{"formula": "orthorhombic magnesium selenate", "sg": "Cmce", "xc": "r2SCAN", "ω_max [1/cm]": 1017, "highest zone-center longitudinal optical phonon frequency [1/cm]": 1017, "mean phonon frequency [1/cm]": 408, "Debye temperature from the mean lattice vibrational frequency [K]": 783, "largest gap in the phonon spectrum [1/cm]": 275, "ZPE [meV per atom]": 75.9}
{"formula": "trigonal copper indium diselenide", "sg": "P3m1", "xc": "r2SCAN+rVV10", "remark": "may be too low, without LO-TO splitting", "ω_max [1/cm]": 251}
{"formula": "LiBaBi", "sg": "P63/mmc", "xc": "r2SCAN+rVV10", "ω_max [1/cm]": 334, "highest zone-center longitudinal optical phonon frequency [1/cm]": 333, "mean phonon frequency [1/cm]": 140, "Debye temperature from the mean lattice vibrational frequency [K]": 268, "largest gap in the phonon spectrum [1/cm]": 97, "ZPE [meV per atom]": 26.0}
{"formula": "VCo3", "sg": "Pm-3m", "xc": "r2SCAN", "ω_max [1/cm]": 282, "mean phonon frequency [1/cm]": 205, "Debye temperature from the mean lattice vibrational frequency [K]": 393, "largest gap in the phonon spectrum [1/cm]": 0, "ZPE [meV per atom]": 38.1, "mass-specific isochoric heat capacity at 298 K [J/g·K]": 0.403}
{"formula": "rhombohedral rubidium scandium thorium telluride Rb3Sc3ThTe8", "sg": "R-3m", "xc": "r2SCAN+rVV10", "ω_max [1/cm]": 239, "highest zone-center longitudinal optical phonon frequency [1/cm]": 239, "mean phonon frequency [1/cm]": 107, "Debye temperature from the mean lattice vibrational frequency [K]": 205, "largest gap in the phonon spectrum [1/cm]": 14, "ZPE [meV per atom]": 19.9}
{"formula": "monoclinic Na4PbGe2S6", "sg": "C2", "xc": "r2SCAN", "ω_max [1/cm]": 414, "highest zone-center longitudinal optical phonon frequency [1/cm]": 414, "mean phonon frequency [1/cm]": 177, "Debye temperature from the mean lattice vibrational frequency [K]": 340, "largest gap in the phonon spectrum [1/cm]": 58, "ZPE [meV per atom]": 32.9}
{"formula": "orthorhombic CdAsP", "sg": "I212121", "xc": "r2SCAN", "ω_max [1/cm]": 378, "mean phonon frequency [1/cm]": 183, "Debye temperature from the mean lattice vibrational frequency [K]": 352, "largest gap in the phonon spectrum [1/cm]": 65, "ZPE [meV per atom]": 34.1, "mass-specific isochoric heat capacity at 298 K [J/g·K]": 0.315}
{"formula": "trigonal Gd2TeS2", "sg": "P-3m1", "xc": "r2SCAN+rVV10", "ω_max [1/cm]": 306, "highest zone-center longitudinal optical phonon frequency [1/cm]": 299, "mean phonon frequency [1/cm]": 157, "Debye temperature from the mean lattice vibrational frequency [K]": 300, "largest gap in the phonon spectrum [1/cm]": 54, "ZPE [meV per atom]": 29.1}
{"formula": "cubic magnesium cadmium selenide Mg3CdSe4", "sg": "P-43m", "xc": "r2SCAN+rVV10", "ω_max [1/cm]": 333, "highest zone-center longitudinal optical phonon frequency [1/cm]": 333, "mean phonon frequency [1/cm]": 176, "Debye temperature from the mean lattice vibrational frequency [K]": 337, "largest gap in the phonon spectrum [1/cm]": 70, "ZPE [meV per atom]": 32.7}
{"formula": "Ag7NiF12", "sg": "R-3", "xc": "r2SCAN+U", "remark": "may be too low, without LO-TO splitting", "ω_max [1/cm]": 404}
{"formula": "monoclinic neodymium erbium sulfide NdEr3S6", "sg": "P21/m", "xc": "r2SCAN", "ω_max [1/cm]": 354, "highest zone-center longitudinal optical phonon frequency [1/cm]": 354, "mean phonon frequency [1/cm]": 186, "Debye temperature from the mean lattice vibrational frequency [K]": 356, "largest gap in the phonon spectrum [1/cm]": 9, "ZPE [meV per atom]": 34.5}
{"formula": "tetragonal barium palladium silicide BaPdSi3", "sg": "I4mm", "observed": "Debye temperature 344 K (polycrystal, calorimetric, low-temperature heat capacity)", "xc": "r2SCAN", "ω_max [1/cm]": 336, "mean phonon frequency [1/cm]": 185, "Debye temperature from the mean lattice vibrational frequency [K]": 354, "largest gap in the phonon spectrum [1/cm]": 10, "ZPE [meV per atom]": 34.4, "mass-specific isochoric heat capacity at 298 K [J/g·K]": 0.352}